First-principles data

With r²SCAN, we obtain for the Sc2Pt (001) surface (Pnma) a surface energy σ of 1.4 J/m².
Calculations on Cs2V3O8 (P4bm) with r2SCAN+U yield an average volume per atom of 19 Å^3/atom. Experiment gives it a volume of 18.47 Å³/atom (294 K, diffraction).
With r²SCAN, we obtain for LiLaNi (Pnma) a shear modulus of 15 GPa and an elastic modulus of 39 GPa.
Calculations on Ga2AlAsS3 (Cm) with AFQMC on cohesion (against r2SCAN+rVV10) yield a ΔE_coh (AFQMC − DFT) of -0.05 eV per atom.
Calculations on the Ca3LaCr2Ti2O12 (010) surface (P1) with r²SCAN yield a surface energy σ of 1.3 J/m².
With r²SCAN, we obtain for Li2FeSiO4 (Pmn21) a highest magnetic moment on any atom of 3.26 μ_B, a μ_0M_s of 0.00 T and a lowest energy among non-FM spin configurations, referenced to FM of -7 meV per magnetic atom.
Calculations on MnGaAl3 (R-3m) with r²SCAN yield a net magnetization of 0.0 Bohr magnetons per atom.
With r²SCAN, we obtain for beta-NaGaO2 a D_calc of 3.95 g/cm³, a formation energy ΔE_cp relative to the most competing phases of -118 meV per atom and a cohesive energy of the solid of 4.46 eV per atom. Measurements on it find a density of 3.91 g/cm³ (β-NaFeO2 type).
With r²SCAN, we obtain for the ordered Zr0.75Ti0.25Fe2 (10-17) surface (R3m) a surface energy σ of 2.5 J/m².
Calculations on the CdSnP2 chalcopyrite (100) surface with r2SCAN+rVV10 yield a surface energy σ of 0.8 J/m².
Calculations on Ca3N2 (R-3c) with HSE yield a calculated direct gap E_g^dir of 1.86 eV. Experiment gives Ca3N2 (α, anti-bixbyite, Ia-3) a band gap of 1.55 eV.
With r²SCAN, we obtain for the RuGe2 (10-1) surface (C2/m) a surface energy σ of 1.1 J/m².
Calculations on CdZnSe2 (P-4m2) with AFQMC on cohesion (with the RPA's size correction) yield an AFQMC cohesive energy of 2.71 eV per atom and a fraction of the cohesive energy due to electron correlation of 39.5 %.
Calculations on the Fe4Ni (115) surface (Fmmm) with r²SCAN yield a surface energy σ of 2.4 J/m².
Calculations on the (001) surface of Hf3Cr2Ga6 (Pmmn) with r²SCAN yield an electron work function of 3.9 eV.
With r²SCAN, we obtain for Ca6N3I2F (P-3m1) an average volume per atom of 20 Å^3/atom.
With r²SCAN, we obtain for ZrFe6Ge4 (R-3m) a D_calc of 7.92 g/cm³, a formation energy ΔE_cp relative to the most competing phases of 4 meV per atom, a cohesive energy of the solid of 4.69 eV per atom and a Fermi-level density of states of 0.35 per eV per atom.
With PBEsol+DMFT at 600 K with a fixed double counting, paramagnetic, we obtain for Ti6NbRh5 (Immm) a charge gap of the paramagnetic DMFT solution of 0.0 eV, a DMFT mass enhancement of 1.20, a linear specific-heat coefficient γ (DMFT, per f.u.) of 20.6 mJ/(mol K²), a largest unscreened (instantaneous) local moment along one axis within DMFT of 1.73 μ_B and a largest long-time local moment (z component, paramagnetic DMFT) of 0.10 μ_B.
Calculations on NaPtAlO4 (Imma) with r2SCAN+rVV10 yield a bulk modulus of 154 GPa.
With diffusion Monte Carlo on cohesion (with LDA's fixed nodes, against r2SCAN), we obtain for Ba3SrMg2Si4O14 (Cm) a diffusion Monte Carlo correction to the cohesive energy of -0.04 eV per atom.
Calculations on Ti4AlSb2 (I4/mcm) with r²SCAN yield an average volume per atom of 20 Å^3/atom.
Calculations on the CdBeO2 (102) surface (I-42d) with r²SCAN yield a surface energy σ of 1.1 J/m².
Calculations on Mn3Si (Fm-3m) with r²SCAN yield a shear modulus of 83 GPa and an elastic modulus of 217 GPa.
Calculations on LiZnPS4 (I-4) with AFQMC on cohesion (with the RPA's size correction) yield an AFQMC cohesive energy of 3.46 eV per atom and a fraction of the cohesive energy due to electron correlation of 43 %.
Calculations on CsAsTeO6 (P312) with r²SCAN yield a shear modulus of 30 GPa and an elastic modulus of 77 GPa.
With r2SCAN+rVV10, we obtain for chalcopyrite MgSiAs2 (I-42d) a D_calc of 3.62 g/cm³, a formation energy ΔE_cp relative to the most competing phases of -21 meV per atom and a cohesive energy of the solid of 3.60 eV per atom.
Calculations on KNaSe3 (Cmc2_1) with r²SCAN yield an average volume per atom of 29 Å^3/atom.
Calculations on AgGa3As2Se2 (P-4m2) with AFQMC on cohesion (with the RPA's size correction) yield an AFQMC cohesive energy of 3.335 eV per atom and a fraction of the cohesive energy due to electron correlation of 47 %.
With r²SCAN, we obtain for orthorhombic Bi2SiO5 (Cmc2_1) an average volume per atom of 14 Å^3/atom.
Calculations on calcite-type AlBO3 (R-3c) with AFQMC on cohesion (against r2SCAN) yield a ΔE_coh (AFQMC − DFT) of -0.02 eV per atom.
With r²SCAN, we obtain for Cs2Ni3S4 (Fmmm) a formation enthalpy of -0.9 eV per atom.
Calculations on the (20-21) surface of Ti6Ga2N (P-3m1) with r²SCAN yield an electron work function of 4.0 eV.